DFT results

Q: What does HSE06 give for F3 Fr1 Pb1 in #161?
A: The calculated energy gap is 4.5 eV.

Q: What does HSE06 give for Fr2UCl6 in P-3m1?
A: The calculated energy gap is 3.2 eV.

In experiments on YTaO4 (P2/c), the optical gap is 5.1 eV (at an unstated temperature, from absorption and luminescence, on a powder).
Q: What does HSE06 give for M'-YTaO4?
A: The calculated energy gap is 5.7 eV.

Q: What does HSE06 give for S8 Ti1 V3 in #186?
A: The calculated energy gap is 0.1 eV.

Q: What does HSE06 give for Ni1 P1 Se1 in #198?
A: The calculated energy gap is 0.0 eV.

Task: estimate the HSE06 result for Er1 In2 Pm1 Te4 in #10 (remark: 4f levels left out).
Answer: calculated energy gap 0.0 eV

Q: What does HSE06 give for Cl1 Fe1 O3 Sr2 in #129?
A: The calculated energy gap is 3.9 eV.

Q: What does HSE06 give for In1 Na1 Np1 S4 in #74?
A: The calculated energy gap is 2.4 eV.

Task: estimate the HSE06 result for RuIr2 in Immm.
Answer: calculated energy gap 0.0 eV

Task: estimate the r2SCAN+rVV10 result for C20H18O2 in #2.
Answer: calculated energy gap 3.8 eV

Task: estimate the HSE06 result for C11H9AgClN3S in #2.
Answer: calculated energy gap 3.9 eV

Task: estimate the r2SCAN result for Mn1 Ni1 Pt3 in #63.
Answer: calculated energy gap 0.0 eV

Task: estimate the HSE06 result for C15H15N3OS in #2.
Answer: calculated energy gap 3.3 eV

Q: What does HSE06 give for Ba1 Mg1 S2 in #129?
A: The calculated energy gap is 3.0 eV.

Q: What does HSE06 give for Co2 Fe1 Ti1 in #123?
A: The calculated energy gap is 0.0 eV.

Task: estimate the r2SCAN result for As2 Pd7 Sb2 Zn1 in #139.
Answer: calculated energy gap 0.0 eV